- hcp Pd in P63/mmc, (0001) surface, 9.3 Å film: GGA-PBE mean distance to the closest neighbouring atom 2.768 Å, height difference between the highest and lowest nuclei in the film 6.917 Å, shortest nearest-neighbor distance 2.768 Å
- SnSiGe2 in #115: LDA+SOC (remark: doubtful: it includes the strain energy of another functional's geometry) mixing energy relative to SiGe and SnGe in the F-43m structure 41.65 meV/atom
- Ga4Ni3(001) surface in #12, 9.1 Å slab: GGA-PBEsol E_surf 1.3 J m-2
- LuS, thin (001)-oriented layer, about 11 Å thick, with zirconium in place of the outermost lutetium: r²SCAN E_vac − EF 3.2 eV
- 4H-NbSe2: MACE-MPA-0 (machine-learned potential) (remark: doubtful: it includes the strain energy of another functional's geometry) ΔEf -0.8 eV/atom
- SnGe2(10-11) surface in #164, H-passivated thin film, t = 10.5 Å: r²SCAN density of states within about 0.2 eV of the Fermi energy 0.037 states/eV per atom
- Pb2SSe(110) surface in #123, 12.0 Å slab: GGA-PBEsol mean distance to the closest neighbouring atom 2.805 Å, height difference between the highest and lowest nuclei in the film 9.069 Å, shortest nearest-neighbor distance 2.721 Å
- SnGeS2 in #26: PET-OMAD-S (machine-learned potential) (remark: doubtful: it includes the strain energy of another functional's geometry) ΔEf -0.4 eV/atom
- AlIn2N3, thin (100)-oriented layer, thickness: approx. 10 Å, indexing: ordered cell: WC CBM depth below vacuum 4.3 eV
- zinc-blende CdSe in F-43m: r²SCAN+D3(BJ) G_Hill 14.81 GPa, Young's modulus (Voigt–Reuss–Hill average) 40.74 GPa, C11 65.36 GPa, C12 49.26 GPa, C44 22.25 GPa, Voigt-Reuss-Hill Poisson ratio ν_VRH 0.376; vs lab value: CdSe (F-43m): Young's modulus 53 GPa (film, on GaSb (211)B substrate, nanoindentation); CdSe (P63mc): shear modulus 15 GPa (polycrystal, 298 K), Poisson's ratio 0.37
- TiVGeSi3 in C2, (100) surface, 8.3 Å film: GGA-PBE E_vac − EF 4.3 eV
- BaPbF6 in R-3m, neutral F vacancy, under +1.6% of biaxial strain in the (0001) plane, 24-atom cell: GGA-PBEsol total spin magnetic moment of the cell 1 Bohr magnetons, maximum site-projected spin moment 0.135 Bohr magnetons
- WP in #187, neutral native W interstitial, tungsten-rich, 36 atoms/cell: GGA-PBE (remark: doubtful: it includes the strain energy of another functional's geometry) E_form 9.7 eV
- Si(001) surface, H-passivated thin film, t = 5.5 Å: HSEsol calculated band gap 2.7 eV; vs lab value: bulk Si (adamantine, Fd-3m): band gap 1.12 eV (300 K)
- FeB-type TiSi(100) surface, 13.1 Å slab: r²SCAN+rVV10 E_vac − EF 3.0 eV
- Co8Nb3(100) surface in #12, 4.0 Å slab: GGA-PBE net magnetic moment μ 0.6 μB/atom
- monoclinic HfO2 in #14: RPBE calculated minimum vertical band gap 4.174 eV; vs lab value: smallest direct gap 5.61 eV (monoclinic, powder, 300 K, diffuse reflectance)
- Al4P3As in R3m: GGA-PBE mean atomic volume 22 Å³/atom
- W4Ti(100) surface in #12, 6.4 Å slab: GGA-PBEsol E_vac − EF 4.4 eV
- GeSiCSn in R3m: GGA-PBE lattice constant a 3.770 Å, lattice parameter c 18.58 Å, volumetric mass density 5.041 g cm⁻³, mean distance to the closest neighbouring atom 2.114 Å, shortest nearest-neighbor distance 1.902 Å
- BiNa, thin (110)-oriented layer, thickness ≈ 14 Å, indexed as {100} in the underlying cubic cell, Cd substituted for the outermost Na: GGA-PBEsol E_vac − EF 4.3 eV
- VNbO5(010) surface in #8, 7.4 Å slab: r²SCAN IP 7.3 eV
- Ga3Lu, thin (111)-oriented layer, about 10 Å thick, with aluminum in place of the outermost gallium: GGA-PBE mean distance to the closest neighbouring atom 2.930 Å, vertical height h between the lowest and highest atoms 7.561 Å, distance from a substituted site to the nearest host atom in the film 2.988 Å
- ScInGa2O6 in P3m1, neutral O vacancy (next to 1 Ga and 3 In), 30-atom cell, from the pure elements: GGA-PBEsol E_form 4.4 eV